Simulation summary

[DFT-PBEsol] FePd2Ni in P2/m: average DOS within approximately ±0.2 eV of the Fermi level = 1.001 states/eV per atom, ⟨vF⟩ = 2.948 10⁵ m/s, near-EF spin polarization = -70.20 %, maximum spin magnetic moment on a single atom = 3.019 μB
[DFT-r2SCAN] Nb3Au in Pm-3n, +1.5% uniaxial strain along [001]: volume = 17.9 Å3/atom [experiment: unstrained Nb3Au (Pm-3n): volume 17.56 Å³/atom (diffraction)]
[DFT (LDA)] CaScS₂ in #166: formation energy from the elements = -2.23 eV/atom
[DFT-PBEsol] BaNiGe2 in Cmcm: volume = 21.0 Å3/atom